## wurtzite magnesium telluride
PBE0 results
energy of formation: -1.06 eV per atom
experiment: formation enthalpy -208 kJ/mol (wurtzite (B4), 298 K)

## Zn₃As₂ (zinc arsenide) (No. 137)
r²SCAN-L results
energy of formation: -0.18 eV per atom
experiment: formation enthalpy -136 kJ/mol

## Co3Sn2S2 (R-3m)
vdW-DF3-opt2 results
energy of formation: -0.41 eV per atom

## chalcopyrite copper gallium sulfide
RPBE results
energy of formation: -0.53 eV per atom

## CsLaP₄O₁₂ (No. 4)
SCAN results
energy of formation: -2.71 eV per atom

## K₂CrO₄ (potassium chromate) (No. 62)
DFT (PBEsol) results
energy of formation: -2.06 eV per atom
experiment: formation enthalpy -2.06 eV/atom (298 K, thermochemical tables)

## SmRh₂ (No. 227)
BEEF-vdW results
energy of formation: -0.71 eV per atom
experiment: formation enthalpy -197 kJ/mol (by direct synthesis calorimetry)

## CeNiC2 (Amm2)
vdW-DF2 results
energy of formation: -0.27 eV per atom

## ZnMn₂O₄ (zinc manganite) (No. 141)
BEEF-vdW results
energy of formation: -1.70 eV per atom
experiment: formation enthalpy -1.9796 eV/atom (hetaerolite, 298.15 K)

## zircon erbium orthovanadate
vdW-DF3-opt2 results
energy of formation: -3.24 eV per atom

## antifluorite beryllium carbide
r²SCAN+D4 results
energy of formation: -0.30 eV per atom
experiment: formation enthalpy -28 kcal/mol, or -0.405 eV/atom (cubic)

## Zr₃Al (No. 221)
DFT (PBEsol) results
energy of formation: -0.32 eV per atom

## hambergite (Be₂(BO₃)(OH))
DFT (PBEsol) results
energy of formation: -2.42 eV per atom

## La₅Si₃ (No. 140)
DFT (PBEsol) results
energy of formation: -0.63 eV per atom

## scandium aluminate perovskite (No. 62)
SCAN results
energy of formation: -3.62 eV per atom

## wurtzite copper hydride
vdW-DF-cx results
energy of formation: 0.14 eV per atom
experiment: formation enthalpy 5.1 kcal/mol (298 K)

## cubic barium fluoride
r²SCAN+rVV10 results
energy of formation: -4.22 eV per atom
experiment: formation enthalpy -1207.1 kJ/mol (298 K)

## Sr₂YbNbO₆ (No. 14)
revPBE results
energy of formation: -2.78 eV per atom

## KNbO3 (Pm-3m)
r²SCANh results
energy of formation: -2.77 eV per atom
experiment: KNbO3 (orthorhombic perovskite, Amm2): formation enthalpy -1336 kJ/mol (powder, 298 K, oxide melt solution calorimetry with thermochemical cycle)

## Cr3Ir (Pm-3n)
optB86b-vdW results
energy of formation: -0.07 eV per atom

## C40 VSi2 (P6422)
MACE-MPA-0 (a learned potential that was trained on PBE), at its own relaxed structure and not DFT's results
energy of formation: -0.49 eV per atom
experiment: formation enthalpy -122 kJ/mol (298 K, Knudsen effusion mass spectrometry)

## LaCuOSe (lanthanum copper oxyselenide) (No. 129)
DFT (PBE) results
energy of formation: -2.01 eV per atom

## IrSn₂ (No. 225)
revPBE results
energy of formation: -0.25 eV per atom

## TaCl₄ (tantalum tetrachloride) (No. 12)
DFT (PBE) results
energy of formation: -1.36 eV per atom
experiment: formation enthalpy -705 kJ/mol (monoclinic, 298 K)

## Sm₂Mn₃Sb₄S₁₂ (No. 12)
vdW-DF3-opt2 results
energy of formation: -0.85 eV per atom

## delta-niobium nitride
OFR2 results
energy of formation: -1.14 eV per atom
experiment: NbN (hexagonal): formation enthalpy -56.8 kcal/mol, or -1.23 eV/atom

## full-Heusler Ni2HfSn (Fm-3m)
HSEsol results
energy of formation: -0.62 eV per atom

## AlB2-type tantalum diboride
MS2 results
energy of formation: -0.61 eV per atom
experiment: formation enthalpy -209.3 kJ/mol (hexagonal)

## zabuyelite (lithium carbonate) (No. 15)
SCAN results
energy of formation: -2.06 eV per atom
experiment: formation enthalpy -1215.5 kJ/mol (monoclinic, 298 K)

## wolframite indium tantalate
PBE+D3 results
energy of formation: -2.38 eV per atom

## bowieite (rhodium(III) sulfide)
B3LYP results
energy of formation: -0.64 eV per atom
experiment: formation enthalpy -260 kJ/mol (298 K, thermochemical tables)

## BiTeCl (bismuth tellurochloride) (No. 186)
r²SCAN+D4 results
energy of formation: -0.71 eV per atom
experiment: formation enthalpy -165.2 kJ/mol, or -0.5709 eV/atom (298 K, from decomposition vapour pressure data)